DFT results

Within DFT (r2SCAN), rhombohedral La2SbSn (space group R-3m) is found to have a bulk modulus K of 50 GPa.
Within DFT (r2SCAN), monoclinic Al2Si4Tc3 (space group C2) is found to have a bulk modulus K of 216 GPa.
Within DFT (r2SCAN), ScVO4 (space group Cmcm) is found to have a bulk modulus K of 91 GPa. In experiments on ScVO4 (zircon, I41/amd), the bulk modulus is 178 GPa (300 K, high-pressure powder XRD).
orthorhombic BPd3 (space group Pnma) was studied in DFT (r2SCAN), where its bulk modulus K equals 192 GPa.
monoclinic N3ZnZr6 (space group P2_1/m) was studied in DFT (r2SCAN), where its bulk modulus K equals 149 GPa.
Y4ThN5 (space group I4/m) was studied in DFT (r2SCAN), where its bulk modulus K equals 172 GPa.
Within DFT (r2SCAN), rhombohedral Ru4SiTi3 (space group R-3m) is found to have a bulk modulus K of 247 GPa.
monoclinic GeIn2MgN4 (space group Pc) was studied in r²SCAN+rVV10, where its bulk modulus K equals 153 GPa.
Within DFT (LDA), tetragonal BaN2Zr (space group P4/nmm) is found to have a bulk modulus K of 117 GPa.
cubic ordered ZnTe0.875Se0.125 (space group F-43m) was studied in r²SCAN+rVV10, where its bulk modulus K equals 54 GPa.
Within DFT (r2SCAN), cubic As7Ga8N (space group F-43m) is found to have a bulk modulus K of 77 GPa.
Within DFT (r2SCAN), tetragonal Ir2NbTi3 (space group P4mm) is found to have a bulk modulus K of 204 GPa.
Within DFT (r2SCAN), orthorhombic Al4NiSr (space group Cmcm) is found to have a bulk modulus K of 72 GPa.
TbBiSe3 (space group R3m) was studied in r²SCAN+D4, where its bulk modulus K equals 31 GPa.
Within r²SCAN+rVV10, orthorhombic Ag3PS4 (space group Pmn2_1) is found to have a bulk modulus K of 54 GPa.
Within DFT (r2SCAN), hexagonal Au2GaMg (space group P6_3/mmc) is found to have a bulk modulus K of 107 GPa.
orthorhombic GaSiZr2 (space group Amm2) was studied in DFT (r2SCAN), where its bulk modulus K equals 135 GPa.
Within r²SCAN+rVV10, monoclinic CrCuP2S6 (space group C2/c) is found to have a bulk modulus K of 38 GPa.
Within DFT (r2SCAN), WPt (space group Fd-3m) is found to have a bulk modulus K of 304 GPa.
La4PtSi5O18 (space group P1) was studied in DFT (r2SCAN), where its bulk modulus K equals 82 GPa.
Within r²SCAN+U, triclinic Cr3O28P8WZn4 (space group P1) is found to have a bulk modulus K of 103 GPa.
Within r²SCAN+rVV10, rhombohedral CdGa4P4S (space group R3m) is found to have a bulk modulus K of 84 GPa.
Within DFT (r2SCAN), Ruddlesden-Popper Eu3O7Ti2 is found to have a bulk modulus K of 167 GPa.
tetragonal Cu6MnSe8W (space group P-4m2) was studied in r²SCAN+rVV10, where its bulk modulus K equals 40 GPa.
orthorhombic FeSiTi (space group Pnma) was studied in DFT (r2SCAN), where its bulk modulus K equals 161 GPa.
HfZr4N4 (space group I4/m) was studied in DFT-PBEsol, where its bulk modulus K equals 228 GPa.
tetragonal Co2Ni3 (space group I4/mmm) was studied in DFT (r2SCAN), where its bulk modulus K equals 223 GPa.
tetragonal InPd7Si2 (space group I4/mmm) was studied in DFT (r2SCAN), where its bulk modulus K equals 169 GPa.
orthorhombic BaKPS4 (space group Pnma) was studied in DFT (r2SCAN), where its bulk modulus K equals 19 GPa.
Within DFT (r2SCAN), cubic PtSiSn (space group F-43m) is found to have a bulk modulus K of 127 GPa.
Ni2Si (space group Pnma) was studied in DFT (r2SCAN), where its bulk modulus K equals 218 GPa. In experiments on Ni2Si (Pnma), the bulk modulus is 147 GPa (orthorhombic Pbnm, x-ray diffraction).
Pd8RuSe15 (space group R3) was studied in r²SCAN+rVV10, where its bulk modulus K equals 87 GPa.